DFT results

| crystal | symmetry | case | functional | average volume per atom [Å3/atom] | measured |
|---|---|---|---|---|---|
| antifluorite dipotassium oxide | - | - | PBEsol | 21.3 | volume = 22.22 Å³/atom (diffraction) |
| Bi2Sn2O7 (bismuth pyrostannate) | C2/m | under 12 GPa pressure | PBEsol | 12.3 | - |
| In2GaAlSb2As2 | P1 | - | HSE06 | 28.6 | - |
| MgCd2S3 | P-3m1 | (0001) plane strained biaxially by +4.5% | LDA | 19.3 | - |
| LaAlPAs | Cm | - | PBEsol | 25.3 | - |
| ordered Li3Sb0.5As0.5 | P4/nmm | (2,2) superlattice | r2SCAN | 15.8 | - |
| Al4BiAsSb2 | R3m | - | SCAN0 | 27.7 | - |
| SnPbGe2 | P3m1 | - | rev-vdW-DF2 | 32.2 | - |